DFT results

trigonal TiMoS2Te2 [P3m1] was studied in PBE+D3(BJ), where its density of states within about 0.4 eV of the Fermi level equals 0.445 states/eV per atom.

C54 TiSi2 [Fddd] was studied in DFT-PBE, where its lattice constant a equals 4.805 Å, its lattice constant b equals 8.263 Å and its lattice constant c equals 8.565 Å. Experiment gives TiSi2 (Fddd) a = 4.8, b = 8.27, c = 8.55 Å (quoted from Rosenkranz and Frommeyer, on the paper's own axes).

A slab cut parallel to the (001) plane of NaAsF6 (film thickness ~8 Å, plane indexed on the ordered lattice, Br replacing the outermost F atoms) was studied in LAK, where its ionization energy equals 7.8 eV.

Within PBE+SOC, a (0001)-oriented rhombohedral Li5Sn2 surface [R-3m] (13.2 Å thick layer) is found to have a density of states within about 0.2 eV of the Fermi level of 0.469 states/eV per atom.

orthorhombic Al4BAs5 [Imm2] was studied in DFT (LDA), where its computed band gap equals 0.8 eV.

InGaN2 [P3m1] was studied in DFT-PBE, where its computed gap between filled and empty levels equals 0.205 eV.

Within DFT-PBE, Li12Cl9I2Br [C2/m] is found to have a formation energy of -1.7 eV per atom.

Within DFT-PBE, a neutral N interstitial in Na2MnCoAs2 [P-4m2] (24-atom cell) (remark: doubtful) is found to have a largest shift of a host atom of 0.410 Å.

Within DFT-PBEsol, orthorhombic Cd2HgS3 [Imm2] ((001) biaxial strain, ε_∥ = -0.75%) is found to have a lattice constant a of 4.104 Å, a lattice constant b of 12.30 Å and a lattice constant c of 5.900 Å.

The (101) surface of FeO [P42/mmc] (9.9 Å film) was studied in DFT-PBE (remark: not the ground state), where its mean distance to the nearest neighbour equals 1.889 Å, its distance between the film's outermost nuclei equals 9.315 Å and its shortest distance between two atoms equals 1.853 Å.

Within DFT-PBE, neutral N_{i} in hexagonal CrMoCN [P-6m2] (supercell size: 32 atoms, reference: pure elements) (remark: doubtful: it includes the strain energy of another functional's geometry) is found to have a formation energy of 4.4 eV.

Within MACE-MPA-0 (machine-learned potential), tetragonal RuCuAl4 [I422] is found to have a volume of 15 Å³ per atom.

Within DFT-PBE, the (001) surface of GaBi [P4/nmm] (18.8 Å film) is found to have a computed band gap of 0.0 eV.

Within DFT-PBEsol, neutral Nb_{Ta} in monoclinic TiNb2TaC4 [P2/m] (32 atoms per supercell) is found to have a density of states within about 0.4 eV of the Fermi level of 0.338 states/eV per atom.

Within BLYP, the (11-20) surface of Co2AsI [P-6m2] (9.0 Å film) is found to have a density of states within about 0.2 eV of the Fermi level of 1.023 states/eV per atom.

a (0 0 1)-oriented orthorhombic AuGa surface [Pnma] (12.9 Å thick layer) was studied in DFT-PBE, where its work function equals 4.2 eV.

Se_{S} in a sheet of WS2 (sublattice concentration 1/24) was studied in DFT-PBE (remark: doubtful), where its ionization energy equals 5.6 eV.

Within HSE06@PBE, a free-standing 2D crystal of monoclinic WMo3O12 [Cm] (thickness 1 layer) is found to have a computed smallest direct gap of 3.707 eV.

Neutral P_{Cl} (site 3 of 3) in tetragonal Ca6PBiCl6 [P4/mmm] (28 atoms per supercell) was studied in PBE+D3(BJ) (remark: doubtful: the moment doesn't fit the electron count, so bands are partly filled on this k-mesh), where its computed widest gap near the Fermi level equals 1.057 eV and its computed gap between filled and empty levels equals 0.000 eV.

Within PBE+D3, a (1 0 0)-oriented tetragonal Ga3N2As surface [I-4m2] (7.0 Å thick layer) (remark: doubtful: it includes the strain energy of another functional's geometry) is found to have a surface energy of 0.9 J/m².

a (1 1 0)-oriented tetragonal SnGeSeTe surface [P4mm] (8.9 Å thick layer) was studied in TPSS, where its electron affinity equals 3.9 eV.

Within r2SCAN+rVV10, a (1 0 0)-oriented Cu2Sb-type Fe2As surface (9.2 Å thick layer) is found to have a density of states within about 0.2 eV of the Fermi level of 0.741 states/eV per atom, a spin polarisation near the Fermi level of -47.18 % and a largest spin moment on one atom of 2.928 μB.

A sheet of rhombohedral Sb2Se3 [R-3m] (1 layer) was studied in DFT-HSE06, where its ionization energy equals 5.7 eV. Measurements on Sb2Se3 (orthorhombic, Pbnm setting, Pnma) find an ionisation energy of 5.13 eV ((100) face, XPS valence band edge and secondary electron cut-off).

Within DFT-PBEsol, triclinic GaAlAs2 [P1] is found to have a computed widest gap near the Fermi level of 1.100 eV and a computed gap between filled and empty levels of 1.100 eV.

Neutral Vac_{Al} in rhombohedral Sc4IrCuAl2 [R-3m] (in-plane biaxial strain of +0.5%, (0001) orientation (pseudocubic {111}), 32-atom simulation cell) was studied in DFT-PBE, where its density of states within about 0.4 eV of the Fermi level equals 0.650 states/eV per atom.

Within WC, orthorhombic CuPdSn8 [C222] is found to have a density of states within about 0.4 eV of the Fermi level of 0.412 states/eV per atom.

Within DFT (LDA), a (10-10)-oriented trigonal Co2NiSi6 surface [P-3m1] (9.7 Å thick layer) is found to have a density of states within about 0.2 eV of the Fermi level of 0.423 states/eV per atom.

Within DFT (LDA), a free-standing 2D crystal of monoclinic WMoS3Se [Pm] (2 ML) (remark: doubtful) is found to have an ionization energy of 5.6 eV.

Within DFT-PBE, a (11-20)-oriented rhombohedral MgIn2N2 surface [R-3m] (8.3 Å thick layer) is found to have an electron affinity of 4.1 eV.

Within DFT-PBE, neutral As_{Ga} (next to 4 P) in orthorhombic Ga2AlP2As [Imm2] (supercell size: 30 atoms, reference: pure elements) (remark: doubtful: it includes the strain energy of another functional's geometry) is found to have a formation energy of 2.4 eV.

cubic CsRbSnBr6 [F-43m] was studied in DFT-PBEsol, where its lattice constant a equals 10.72 Å.

Within DFT-PBEsol, a slab cut parallel to the (11-20) plane of NbB2 (roughly 9 angstroms thick) is found to have a work function of 4.7 eV.